Calculated properties

With PBE, we obtain for an ultrathin sheet of VS2 (same cell size and shape as TaS2) (remark: without LO-TO splitting) a top optical phonon of 382 cm⁻¹.
With PBE, we obtain for trigonal Pb3La3TlGa2 (P3) an energy of formation of -0.45 eV per atom.
With RPBE, we obtain for trigonal WMoN2 (P3m1) ([11-20] axis strained uniaxially by -0.5%) a density of states within about 0.2 eV of the Fermi level of 0.668 states/eV per atom.
Calculations on orthorhombic GeSi3 (Fmm2) (+1% biaxial strain parallel to (100)) with GFN1-xTB (tight binding) (remark: doubtful: the gap is so narrow that the bands may be crossed or inverted) yield a calculated band gap of 0.03 eV.
With r2SCAN, we obtain for rhombohedral Pb4Sb2S5Te2 (R-3m) ([1-100] axis strained uniaxially by -1.6%) a mean electron mass of 0.13 electron masses.
With LDA, we obtain for Zn4TeSSe2 (P3m1) (-2% biaxial strain in the (0001) plane) an energy relative to the unstrained cell of 8.629 meV/atom and a mean in-plane stress, positive in tension of -2.972 GPa.
Calculations on rhombohedral MgCdZn3S5 (R3m) with RPBE yield a mean electron mass of 0.20 electron masses.
In experiments on SrRuO3 (Pnma), the ordered moment is 1.4 μB (for Ru, neutron powder diffraction). Calculations on cubic SrRuO3 (Pm-3m) with PBEsol yield a density of states at the Fermi level of 0.569 states/eV per atom, a spin polarisation near the Fermi level of 6.88 % and a largest spin moment on one atom of 0.753 μB.
With PBE, we obtain for monoclinic MgMnS2 (C2/m) a net moment of 0.00 μB per atom.
When Sc2O3 (Ia-3) is measured, the formation enthalpy is -1908 kJ/mol (298 K, Kubaschewski thermochemical tables). With r²SCAN+rVV10, we obtain for rhombohedral Sc2O3 (R-3c) an energy of formation of -3.89 eV per atom.
In the lab, LaB6 (Pm-3m) shows a Poisson's ratio of 0.2 and a Debye temperature of 404 K (298 K, from elastic constants, derived from measured elastic constants). Calculations on LaB6 (Pm-3m) with PBEsol yield a Poisson's ratio (Hill average) of 0.203, a longitudinal speed of sound in a polycrystal of 8.664 km/s, a transverse speed of sound in a polycrystal of 5.292 km/s and an elastic Debye temperature of 805.5 K.
Calculations on tetragonal Cs2ZnSnI6 (P4/m) with PET-OMat-S (machine-learned potential) yield a volume of 44.0 Å³ per atom.
Calculations on monoclinic InGa2AlO6 (Cm) ([001] axis strained uniaxially by -2%) with MACE-MPA-0 (machine-learned potential) yield an energy relative to the unstrained cell of 3.041 meV/atom and a uniaxial stress, positive in tension of -4.255 GPa.
With r²SCAN+D3(BJ), we obtain for orthorhombic AsSI (Pnma) (+2% biaxial strain parallel to (001)) a volume of 28.2 Å³ per atom.
With PBEsol, we obtain for Cd5S3Se2 (R3m) (+1.5% uniaxial strain along [0001]) a volume of 26.3 Å³ per atom.
Calculations on monoclinic CdZn5S6 (Cm) (+2.4% biaxial strain parallel to (100)) with Stillinger-Weber (force field) yield an energy relative to the unstrained cell of 8.658 meV/atom and a mean in-plane stress, positive in tension of 2.819 GPa.
With rigid-ion Morse (force field), we obtain for orthorhombic MgAl2O4 (Imma) (-1.2% biaxial strain parallel to (010)) a lowest optical phonon at the zone centre (negative if imaginary) of 217.3 cm⁻¹.
Calculations on rhombohedral K3NaMnCl6 (R-3c) (ferromagnetic (0001) planes stacked antiferromagnetically) with r2SCAN yield a calculated band gap of 3.48 eV.
With MACE-MPA-0+D3(BJ) (machine-learned potential), we obtain for orthorhombic HfGeO4 (Cmmm) (remark: without LO-TO splitting) a top optical phonon of 781 cm⁻¹.
Experiment gives GaN (P63mc) a volume of 11.52 Å³/atom (diffraction). With PBEsol, we obtain for rock-salt GaN a volume of 9.4 Å³ per atom.
Calculations on CuPt-ordered InGaSb2 (4 GPa) with PBE+D3(BJ) (remark: without LO-TO splitting) yield a top optical phonon of 227 cm⁻¹.
With r2SCAN, we obtain for tetragonal PbMgO2 (P4/nmm) a calculated smallest direct gap of 2.361 eV.
With WC, we obtain for Sc3InN4 (P4/mmm) a calculated band gap of 0.30 eV.
With r²SCAN+D3(BJ)-ATM, we obtain for Al3P2As (P3m1) an elastic constant C13 of 44.41 GPa, an elastic constant C33 of 173.6 GPa, an elastic constant C44 of 43.59 GPa, a Poisson's ratio (Hill average) of 0.262, a Vickers hardness (empirical estimate) of 7.472 GPa and a longitudinal speed of sound in a polycrystal of 7.326 km/s.
Calculations on orthorhombic Ta5VC6 (Pmmm) with PET-MAD-S 1.6 (machine-learned potential) (remark: without LO-TO splitting) yield a top optical phonon of 638 cm⁻¹.
With optB88-vdW, we obtain for trigonal Bi4P2Te5Se (P3m1) (+2% biaxial strain parallel to (10-10)) an energy relative to the unstrained cell of 5.024 meV/atom and a mean in-plane stress, positive in tension of 1.272 GPa.
Calculations on orthorhombic Mg2CdWTe6 (Imm2) with r2SCAN yield an energy of formation of -0.17 eV per atom.
With rSCAN, we obtain for In3Cu5O4 (Cm) (remark: doubtful: it includes the strain energy of another functional's geometry) an energy of formation of -0.55 eV per atom.
Experiment gives ZnSe (P63mc) a volume of 22.39 Å³/atom (diffraction). Calculations on wurtzite ZnSe (P63mc) with revPBE yield a volume of 24.2 Å³ per atom.
Calculations on cubic CuAl3 (Pm-3m) with PBEsol yield a bulk modulus of 101 GPa.
Calculations on MgZrN2 (R-3m) with PET-OMat-S+D3(BJ) (machine-learned potential) yield a volume of 11.3 Å³ per atom.
Calculations on NaCsGeCl6 (F-43m) with PBEsol yield a volume of 29.3 Å³ per atom.